Simulation summary

Calculations on LaTaO4 (space group P4/mmm) (on the lattice of LuTaO4) with rSCAN yield a calculated band gap of 1.90 eV.

With optB88-vdW, we obtain for TaSbS₅ (space group I4mm) (P = 20 GPa) a calculated band gap of 0.00 eV.

With GW (G0W0 from PBE), we obtain for potassium iodide (space group Pm-3m) a calculated band gap of 5.29 eV. When KI (phase not stated) is measured, the band gap is 6.31 eV (10 K).

With GW (G0W0 from PBEsol), we obtain for ordered GaP₀.₇₅As₀.₂₅ (space group P-4m2) (-2.4% equibiaxial strain in (001)) a calculated band gap of 1.61 eV. As measured, GaP0.75As0.25 (alloy, F-43m) has a band gap of 2.12 eV (300 K, indirect, single-crystal epitaxial film, optical measurement).

With r2SCAN+D4, we obtain for ordered Mg₀.₅Cd₀.₅O (space group P3m1) a calculated band gap of 1.26 eV.

With PBE+D3(BJ), we obtain for NbWS3Te (space group P3m1) (+1.6% biaxial strain in the (0001) plane, other dimensions held) a calculated band gap of 0.00 eV.

With LAK, we obtain for CaNdZnTaO6 (space group F-43m) (on the lattice of SrNdZnTaO6) a calculated band gap of 0.00 eV.

With HSE06, we obtain for wurtzite aluminum monophosphide a calculated band gap of 2.67 eV. In the lab, AlP (zinc blende, F-43m) shows a band gap of 2.43 eV (298 K).

Calculations on ordered W₀.₅Mo₀.₅STe (space group P3m1) with GW (G0W0 from PBE) yield a calculated band gap of 0.75 eV.

With HSE03, we obtain for In3AlN4 (space group R3m) (+1.6% biaxial strain in the (0001) plane) a calculated band gap of 0.77 eV.

With PBE+D3(BJ), we obtain for InNbS₂Se₂ (space group Pm) (uniaxial [001] strain of -0.75%) a calculated band gap of 0.00 eV.

With LDA, we obtain for MnFePd3Ni3 (space group Pmmm) (+2.4% uniaxial strain along [010], other dimensions held) a calculated band gap of 0.00 eV.

With HSE06, we obtain for ordered Hf₀.₅Zr₀.₅O₂ (space group P-4m2) ((100)-plane biaxial strain: +3%, cell clamped out of plane) a calculated band gap of 5.83 eV.

With PBEsol, we obtain for silver bismuthate (space group R-3) (-0.8% equibiaxial strain in (0001)) a calculated band gap of 0.00 eV. In the lab, unstrained AgBiO3 (R-3) shows an optical gap of 0.8 eV (diffuse reflectance).

Calculations on Ta₂NbVO₁₀ (space group Pm) with HSEsol yield a calculated band gap of 2.91 eV.

Calculations on arsenic anhydride (space group Fdd2) (-1.2% equibiaxial strain in (100)) with PBEsol yield a calculated band gap of 2.17 eV.

Calculations on TiSi2O6 (space group C222) with HSE06 yield a calculated band gap of 6.02 eV.

With B3LYP, we obtain for hexagonal zinc telluride (space group P6₃mc) a calculated band gap of 2.58 eV. Experiment gives ZnTe (P63mc) a band gap of 2.3 eV (nanostructure, micro-photoluminescence of single nanowires at room temperature).

With GLLB-SC, we obtain for ordered Zn₀.₅Cd₀.₅Te (space group P-4m2) (P = 1.5 GPa) a calculated band gap of 1.63 eV.

Calculations on ordered Na₀.₅Li₀.₅TaO₃ (space group R32) with HSE06@PBE yield a calculated band gap of 4.88 eV.

With PBE+D3, we obtain for InAlN2 (space group Cm) (Cm order with 54% unlike pairs) a calculated band gap of 1.40 eV. As measured, Al0.5In0.5N (alloy, wurtzite, P63mc) has an optical gap of 2.56 eV (film, sputtered on sapphire, degenerate n-type 10^20-10^21 cm-3, Burstein-Moss shifted).

Calculations on LaScBr₄Cl₂ (space group Pm) (uniaxial [001] strain of -1.5%) with HSEsol (remark: doubtful: the cell may not be fully relaxed) yield a calculated band gap of 3.55 eV.

Calculations on In2PAs (space group P3m1) with GW (G0W0 from PBE) yield a calculated band gap of 0.59 eV.

With PBE, we obtain for scandium monoselenide (space group Fm-3m) (constrained to the YSe lattice) a calculated band gap of 0.00 eV.